Calculated properties

Q: What does PBEsol+DMFT give for Fe3Al2 (Fdd2) (-2.4% biaxial strain in the (010) plane)?
A: The largest lasting moment of a d shell in the paramagnet is 1.101 μB, the largest instantaneous moment of a d shell is 2.010 μB and the mass enhancement of the quasiparticles is 2.500.

Q: What does MACE-MPA-0 (machine-learned potential) give for Zr2PtNiGe2 (R3m)?
A: The volume is 18.5 Å³ per atom.

Task: estimate the PBEsol result for Fe5CoMn6 (Immm) (remark: doubtful).
Answer: formation energy -0.02 eV per atom

Q: What does HSE12s give for α-Zn2V2O7 (on the lattice of Ni2V2O7)?
A: The theoretical smallest direct gap is 4.452 eV.

Q: What does r²SCAN give for LuSiNO2 (Imma)?
A: The electron effective mass is 0.55 electron masses.

Q: What does PBEsol give for Ni2CuSe6 (C2/m) (-2% uniaxial strain along [010])?
A: The lattice constant a is 11.06 Å, the lattice constant b is 3.496 Å, the lattice constant c is 8.076 Å, the density is 6.980 g/cm³, the mean distance to the nearest neighbour is 2.376 Å and the shortest distance from Cu to its first shell of neighbours is 2.430 Å.

Q: What does HSE06 give for Nb2Cr3Mo4 (P-3m1)?
A: The volume is 14.5 Å³ per atom.

Q: What does LAK give for A-type La2O3 (+1% uniaxial strain along [11-20])?
A: The volume is 17.0 Å³ per atom.
When unstrained La2O3 (Ia-3) is measured, the volume is 18.62 Å³/atom (diffraction).